Computed values

Q: What does r²SCAN give for Cs2AgPdF6 (space group Fm-3m)?
A: The shortest Pd–F distance is 2.08 Å, the shortest Ag–F distance is 2.34 Å and the shortest Cs–F distance is 3.12 Å.

Q: What does r2SCAN+rVV10 give for Zn3PAt3 (space group Pm)?
A: The energy separation between the two highest valence bands is 0.06 eV.

Task: estimate the r2SCAN+rVV10 result for Rb2KUSe4 (space group P2/m).
Answer: electron DOS effective mass 12 m₀, 300 K effective density of conduction-band states NC 1.1e+21 per cm³, energy of the next same-spin conduction band above the lowest conduction band 0.00 eV, effective hole mass 1.3 m₀, density of states effective mass of holes 1.3 m₀ and effective DOS Nv (T = 300 K) 3.6e+19 per cm³

Q: What does r2SCAN+rVV10 give for C6H10N4 (space group P21/c)?
A: The atomic volume is 7.8 A^3/atom.
In experiments on it, the volume is 7.84 Å³/atom (150 K, diffraction).

Q: What does r²SCAN give for Ti4InGa5 (space group P4/m)?
A: The atomic volume is 16.2 A^3/atom.

Task: estimate the r²SCAN result for CoB (space group Pnma).
Answer: density of states at the Fermi level 0.11 per eV per atom

Task: estimate the r2SCAN+U result for K4PuF10 (space group C2/m).
Answer: formation energy per atom -3.04 eV per atom

Q: What does r2SCAN+rVV10 give for SnC2O4 (space group C2/c)?
A: The energy separation between the two highest valence bands is 0.33 eV.